Simulation summary

| crystal | space group | case | functional | remark | result | experiment |
|---|---|---|---|---|---|---|
| trigonal Mo3Ti2HfN6 | P3m1, #156 | - | PBE | - | density of states within about 0.4 eV of the Fermi level 0.404 states/eV per atom | - |
| wurtzite-derived MgGeN2 | - | -1.5% axial strain in the [001] direction | PBEsol | - | lattice constant a 5.511 Å; lattice constant b 6.652 Å; lattice constant c 5.096 Å; density 4.442 g/cm³; mean distance to the nearest neighbour 1.910 Å; shortest distance from Ge to its first shell of neighbours 1.849 Å | MgGeN2 (wurtzite-derived orthorhombic, Pna21): a = 5.494, b = 6.611, c = 5.166 Å (powder, on the paper's own axes); unstrained MgGeN2 (Pna21): density = 4.41 g/cm³ (X-ray density, X-ray powder diffraction) |
| trigonal AlIn2SbAs2 | P3m1, #156 | biaxially strained by +1.6% in the (0001) plane | PBEsol | - | volume 29.0 Å³/atom | - |
| altaite (PbTe) | - | +2.4% axial strain in the [001] direction | r2SCAN | - | energy relative to the unstrained cell 6.438 meV/atom; uniaxial stress, positive in tension 2.382 GPa | - |
| orthorhombic ZrHfN | Cmmm, #65 | pressurized to 4 GPa | LDA | - | calculated band gap 0.00 eV | - |
| AgHF2 | R-3m | - | PBEsol | - | volume 13.9 Å³/atom | - |
| rutile SnO2 | P4_2/mnm, #136 | biaxially strained by -1.2% in the (110) plane | SevenNet-l3i5 (machine-learned potential) | - | energy relative to the unstrained cell 5.302 meV/atom; mean in-plane stress, positive in tension -5.765 GPa | - |
| orthorhombic Ni2CoRuSi8 | Cmmm, #65 | pressurized to 4 GPa | PET-OMAD-S (machine-learned potential) | - | volume 13.0 Å³/atom | - |
| cubic ReO3 | Pm-3m | - | MACE-MPA-0 (machine-learned potential) | - | lowest optical phonon at the zone centre (negative if imaginary) 229.7 cm⁻¹ | - |
| monoclinic Al3Ga4InN8 | Cm, #8 | - | PBEsol | - | hole mass (harmonic mean over directions) 0.633 m_e | - |
| trigonal ZrSiC2 | P3m1, #156 | P3m1 chemical order, 12% hetero-pairs | PET-OMat-S+D3(BJ) (machine-learned potential) | - | energy relative to the P63mc order -118.0 meV/atom | - |
| tetragonal CuSr2O2Br2 | I4/mmm, #139 | +2.25% axial strain in the [001] direction | PBE+D3(BJ) | - | calculated band gap 0.00 eV | - |
| trigonal YLuO3 | P3m1, #156 | same cell size and shape as LaYO3 | PBE | - | lowest optical phonon at the zone centre (negative if imaginary) 58.62 cm⁻¹; mean electronic relative permittivity 4.369; long-wavelength refractive index (mean over directions) 2.090; birefringence (extraordinary less ordinary index) -0.022 | - |
| B1 LiCl | - | biaxially strained by +4.5% in the (110) plane | LDA | - | static permittivity 16.7 | unstrained LiCl (Fm-3m): static permittivity = 11.05 (static) |
| WHfSe4 | P3m1 | - | r²SCAN+rVV10 | - | energy of formation -0.86 eV/atom | - |
| monoclinic PtHfS4 | P2/m, #10 | -3% axial strain in the [001] direction | PBE+D3(BJ) | - | lattice constant a 5.685 Å; lattice constant b 3.607 Å; lattice constant c 5.685 Å; density 7.161 g/cm³; mean distance to the nearest neighbour 2.438 Å; shortest distance from Pt to its first shell of neighbours 2.417 Å | - |
| trigonal GaScYN3 | P3m1, #156 | same cell size and shape as YScInN3 | PBE | - | mean distance to the nearest neighbour 2.320 Å; mean distance from the Ga site to its 6 nearest neighbours 2.303 Å | - |
| CdB2HfO6 | R-3 | - | MACE-MPA-0 (machine-learned potential) | - | shear modulus (Hill average) 56.51 GPa; Young's modulus (Hill average) 147.3 GPa; elastic constant C11 259.7 GPa; elastic constant C12 99.72 GPa; elastic constant C13 78.13 GPa; elastic constant C33 146.9 GPa | - |
| orthorhombic In2TeP | Imma, #74 | pressurized to 8 GPa | PBEsol+D3(BJ) | - | density of states within about 0.2 eV of the Fermi level 0.180 states/eV per atom | - |
| trigonal Mn2AsBr | P3m1, #156 | same cell size and shape as Mn2PBr | optB88-vdW | - | density of states at the Fermi level 0.472 states/eV per atom; mean Fermi velocity 1.561 10⁵ m/s; largest spin moment on one atom 3.520 μB | - |
| matlockite-type BaFI | P4/nmm, #129 | -0.75% axial strain in the [110] direction | PBE+D3(BJ) | doubtful | hole mass (harmonic mean over directions) 0.917 m_e | - |
| tetragonal ordered Ga0.5Al0.5P | P-4m2, #115 | - | r2SCAN | - | lattice constant a 3.867 Å; lattice constant c 5.463 Å; density 3.226 g/cm³; mean distance to the nearest neighbour 2.367 Å; shortest distance from P to its first shell of neighbours 2.367 Å; longest distance from P to its first shell of neighbours 2.367 Å | - |
| TiTa2NbO8 | Cmmm | - | PBEsol | - | volume 11.4 Å³/atom | - |
| tetragonal Ni8PdFe2Mn | P4mm, #99 | - | PET-OMat-S (machine-learned potential) | - | volume 11.5 Å³/atom | - |
| orthorhombic SnHfPb2O6 | Pmm2, #25 | - | PBEsol | - | longest distance from Sn to its first shell of neighbours 2.139 Å | - |
| cubic CdLi | Pm-3m, #221 | pressurized to 1 GPa | PW91 | - | volume 17.9 Å³/atom | - |
| monoclinic SnGeBiSb3Te8 | Pm, #6 | - | r2SCAN | - | volume 32.4 Å³/atom | - |
| orthorhombic Zr2LaNaO6 | Imm2, #44 | biaxially strained by +3.6% in the (001) plane | PBEsol | - | lowest optical phonon at the zone centre (negative if imaginary) -47.45 cm⁻¹ | - |
| trigonal MoWCr2N4 | P3m1, #156 | - | SevenNet-l3i5 (machine-learned potential) | - | volume 9.4 Å³/atom | - |
| hexagonal GaZn3PAs2 | P-6m2, #187 | - | PBEsol | - | density of states within about 0.2 eV of the Fermi level 0.529 states/eV per atom | - |
| monoclinic SnHfS2Se2 | Pm, #6 | biaxially strained by +1.6% in the (100) plane | vdW-DF | - | energy relative to the unstrained cell 3.061 meV/atom; mean in-plane stress, positive in tension 0.891 GPa | - |
| rhombohedral Mn2PBr | R3m, #160 | - | rev-vdW-DF2 | - | lattice constant a 3.472 Å; lattice constant c 22.25 Å; density 4.734 g/cm³; mean distance to the nearest neighbour 2.373 Å | - |